Simulation summary

LDA run on Cs3GaF6 (I4/mmm) finished: ΔE_f = -2.94 eV per atom
PBEsol run on Cu3SbTe4 (I-42m, #121) finished: ΔE_f = -0.02 eV per atom
LDA run on MnIrO4 (C2/m, #12) (remark: doubtful: it includes the strain energy of another functional's geometry) finished: ΔE_f = -1.28 eV per atom
PBEsol run on In3Al2P3As2 (R3m, #160) finished: ΔE_f = -0.30 eV per atom
TPSS run on Ta2WMoN4 (P3m1, #156) (remark: doubtful: it includes the strain energy of another functional's geometry) finished: ΔE_f = -0.72 eV per atom
r2SCAN run on germanium carbide (GeC) (P3m1, #156) (remark: doubtful: the cell isn't fully relaxed) finished: ΔE_f = 0.31 eV per atom
HSE06 run on Rh2NiAl4 (R-3m, #166) finished: ΔE_f = -0.99 eV per atom
HSE06+D3(BJ) run on 2H-tantalum disulfide finished: ΔE_f = -1.28 eV per atom [measured: formation enthalpy -354 kJ/mol (powder, Kubaschewski's thermochemical tables)]
PBEsol run on HgO (F-43m) finished: ΔE_f = -0.25 eV per atom [measured: HgO (montroydite, Pnma): formation enthalpy -21.71 kcal/mol (red form)]
HSE06 run on HgZn4Se2Te3 (R3m, #160) finished: ΔE_f = -0.60 eV per atom
PBEsol run on NdIr2Cd (Pmma, #51) finished: ΔE_f = -0.32 eV per atom
LAK run on HfZr7C4P (R3m, #160) (remark: doubtful: it includes the strain energy of another functional's geometry) finished: ΔE_f = -0.87 eV per atom
r²SCAN+SOC run on ZrTi5AlAs2 (Amm2, #38) (remark: doubtful: it includes the strain energy of another functional's geometry) finished: ΔE_f = -0.67 eV per atom
r²SCAN+D3(BJ) run on C2Cl4N3Bi (Cmcm, #63) finished: ΔE_f = 0.03 eV per atom
r2SCAN run on Ce3ZnN (P4/mmm) finished: ΔE_f = -0.73 eV per atom
PET-OMat-S (machine-learned potential) run on NiPtCuAl5 (P4mm) finished: ΔE_f = -0.44 eV per atom
SevenNet-l3i5 (machine-learned potential) run on TiNb6 (I4/mmm, #139) finished: ΔE_f = 0.00 eV per atom
r2SCAN run on AlB2N2Sb (P3m1, #156) finished: ΔE_f = -0.03 eV per atom
BEEF-vdW run on Pb4Hf3RuO12 (P4/mmm, #123) (remark: doubtful: it includes the strain energy of another functional's geometry) finished: ΔE_f = -2.19 eV per atom
LDA run on NbTaGe (P4/nmm, #129) (remark: doubtful: it includes the strain energy of another functional's geometry) finished: ΔE_f = -0.35 eV per atom
r²SCAN+SOC run on TiPt3Au2 (Cmmm, #65) finished: ΔE_f = -0.49 eV per atom
PET-OMat-S (machine-learned potential) run on Ni2AuAgSb4 (P2/m, #10) finished: ΔE_f = -0.15 eV per atom
r2SCAN run on RhCuSn3 (I4mm, #107) finished: ΔE_f = 0.01 eV per atom
PBEsol run on Cs2PbF2I4 (I4/mmm) finished: ΔE_f = -1.46 eV per atom